Calculated properties

According to GGA-PBEsol, Na2Mn2AsSb in P4mm (-2.25% biaxial strain in the (001) plane, other dimensions held) has a largest spin moment on one atom of 3.335 μB, an energy relative to the unstrained cell of 6.788 meV/atom and a mean in-plane stress, positive in tension of -2.320 GPa. According to PET-OMat-S (machine-learned potential), Ti2Co3Al3 in P-4m2 (+0.75% biaxial strain in the (001) plane) has an energy relative to the unstrained cell of 0.827 meV/atom and a mean in-plane stress, positive in tension of 1.298 GPa. According to SevenNet-l3i5 (machine-learned potential), In2GaAlO6 in R3 (+3% biaxial strain in the (11-20) plane, other dimensions held) has an energy relative to the unstrained cell of 23.73 meV/atom and a mean in-plane stress, positive in tension of 10.54 GPa. At the GFN1-xTB (tight binding) level, WZrSSe3 in P3m1 (remark: doubtful: it relaxed to a cell whose proportions differ from the given one's by over 8%) shows a volume of 20.8 Å³ per atom. At the GGA-PBE level, a freestanding sheet of ZrSnS4 (-1% biaxial strain in its plane) (remark: doubtful: the gap is so narrow that the bands may be inverted) shows a hole mass (harmonic mean over directions) of 0.328 m_e. At the GGA-PBE level, HfZr3O8 in P-4m2 shows a computed band gap of 4.13 eV. According to GGA-PBEsol, Cd2SeTe in #115 (+2% biaxial strain in the (001) plane) has an energy relative to the unstrained cell of 2.914 meV/atom and a mean in-plane stress, positive in tension of 0.797 GPa. At the GGA-PBE level, LaBiV2O8 in I-4m2 shows a mean electron mass of 1.44 electron masses. According to rVV10, PVO4 in #65 (+2.4% biaxial strain in the (001) plane) has a density of states within about 0.4 eV of the Fermi level of 0.341 states/eV per atom and a largest spin moment on one atom of 1.300 μB. In the lab, unstrained PVO4 (Cmcm) shows an ordered moment of 0.8 μB (for V, 2 K, neutron powder diffraction). According to MACE-MPA-0 (machine-learned potential), Rb4ZnPAs in #160 has a bulk modulus of 14 GPa. At the LDA (VWN) level, Sn2PtS6 in #164 shows a mean electron mass of 0.40 electron masses. According to GGA-PBEsol, fcc Ti has a bulk modulus of 114 GPa. In the lab, Ti (P63/mmc) shows a bulk modulus of 106 GPa (298 K).